DFT results

In the lab, PbTe (Fm-3m) shows a volume of 33.73 Å³/atom (diffraction). According to RPBE, rock-salt lead monotelluride has a volume of 37 Å³ per atom. According to WC, LaLuY2O6 (Pm) ([010] axis strained uniaxially by -1%) has a hole mass (harmonic mean over directions) of 1.047 m_e. At the MACE-MPA-0 (machine-learned potential) level, TlNbS3 (Pnma) (remark: doubtful: it relaxed to a cell whose proportions differ from the given one's by over 8%) shows a lowest optical phonon at the zone centre (negative if imaginary) of 24.61 cm⁻¹. According to DFT (LDA), In5N2As3 (C2) (-0.5% biaxial strain in the (001) plane) has an energy relative to the unstrained cell of 0.417 meV/atom and a mean in-plane stress, positive in tension of -0.626 GPa.